Simulation summary

## InGa5Al2N8 (P-42m)
HSE06 results
computed widest gap near the Fermi level: 3.081 eV
computed gap between filled and empty levels: 3.081 eV

## La6GaSn2, (10-10) film, about 7 Å thick (on the ordered crystal's own axes)
LDA results
density of states within about 0.2 eV of the Fermi level: 1.390 states/eV per atom

## Cr4ZnC2P (P-6m2)
MACE-MPA-0 (machine-learned potential) results
volume: 10.8 Å³/atom

## MgGa (P-6m2)
HSE06 results
remark: doubtful: it includes the strain energy of another functional's geometry
formation energy: -0.07 eV/atom
observed: MgGa (I41/a): formation enthalpy -26 kJ/mol (referred to solid Mg and solid Ga)

## orthorhombic CdP2, B-for-P substitution (site 2 of 2), site fraction 1/16
LDA results
computed widest gap near the Fermi level: 0.340 eV
computed gap between filled and empty levels: 0.340 eV
observed: undoped CdP2 (P43212): band gap 2.02 eV (single crystal, 293 K)

## Sb2Se2Te (R-3m), P-for-Sb substitution, site fraction 1/14
r2SCAN+rVV10 results
substitution energy: 0.72 eV

## Ca2Ir3PdGe4 (P-4m2), neutral Pd antisite on the Ca site, 30-atom supercell, referenced to the pure elements
r2SCAN+SOC results
remark: doubtful: it includes the strain energy of another functional's geometry
formation energy: 2.53 eV

## CaTi2WO8(100) surface (C2/m), film 10.5 angstroms in thickness
HSE06 results
ionization potential: 7.79 eV

## ilmenite-type LiNbO3 (R-3), B-for-Li substitution, dopant: B, 12.5%
sX-LDA results
computed widest gap near the Fermi level: 4.552 eV
computed gap between filled and empty levels: 0.514 eV
observed: undoped LiNbO3 (trigonal, R3c): band gap 4.0 eV

## Co2Ni, slab cut parallel to the (001) plane, ~10 Å thick ({100} of the parent cubic lattice), outermost Co replaced by Ru
r2SCAN results
work function: 4.86 eV

## Fe3Al (Fm-3m), Ru substituting for Fe (next to 8 Fe), 1 in 24
BEEF-vdW results
remark: doubtful: it includes the strain energy of another functional's geometry
substitution energy: 0.54 eV

## Cu2ZnI4 (I-42m), Cd-for-Cu substitution, site fraction 1/10
HSE06 results
computed widest gap near the Fermi level: 1.716 eV
computed gap between filled and empty levels: 0.718 eV
net spin moment of the cell: 1 μB
largest spin moment on one atom: 0.285 μB
observed: Cu2ZnI4 (I-42m): band gap 3.1 eV (film, optical absorption)

## Rh4Co(001) surface (C2/m), film 11.2 angstroms in thickness
SevenNet-l3i5 (machine-learned potential) results
surface energy: 1.56 J/m2

## MgSnFeF6(100) surface (C2), film 7.9 angstroms in thickness
PBEsol results
largest spin moment on one atom: 3.421 μB

## Re2SSe2Te (P-1)
rVV10 results
remark: without LO-TO splitting
highest zone-center phonon: 411 cm-1

## VSnS4 (P2/c), two-dimensional crystal, thickness 1 layer
r2SCAN+D3(BJ) results
remark: doubtful: it includes the strain energy of another functional's geometry
formation energy: -0.66 eV/atom

## SnHgS2 (R-3m)
rMS-RPBEl results
hole mass (harmonic mean over directions): 0.727 m_e

## PtPd6Au2(100) surface (C2/m), film 16.7 angstroms in thickness
HSE06 results
work function: 5.15 eV

## WRh3 (P63/mmc), Si-for-Rh substitution, site fraction 1/18
r2SCAN results
remark: doubtful
substitution energy: 0.01 eV

## PtAgBi2O6 (R3), P-for-O substitution (4-fold site), site fraction 1/18
PBEsol results
remark: doubtful: the average over energy may be far from the value at the Fermi level itself, and can even change the other way
density of states within about 0.4 eV of the Fermi level: 0.269 states/eV per atom

## Ca3Mg7In4 (P-1), neutral Ca antisite on the Mg site (next to 2 Ca, 3 In and 5 Mg), 28-atom supercell, referenced to the pure elements
r2SCAN+D3(BJ)+SOC results
remark: doubtful: it includes the strain energy of another functional's geometry
formation energy: 0.16 eV

## hexagonal Ta2N (P-31m), Mo-for-Ta substitution, site fraction 1/18
HSE06 results
density of states within about 0.4 eV of the Fermi level: 0.295 states/eV per atom

## VCo3, slab cut parallel to the (0001) plane, approximately 14 Å thick, with Ru on the outermost Co sites
HSE06 results
density of states within about 0.2 eV of the Fermi level: 0.732 states/eV per atom

## W4S3Se5 (Pm), Ta-for-W substitution (site 3 of 4), dopant: Ta, 25%
rev-vdW-DF2 results
computed widest gap near the Fermi level: 0.613 eV
computed gap between filled and empty levels: 0.000 eV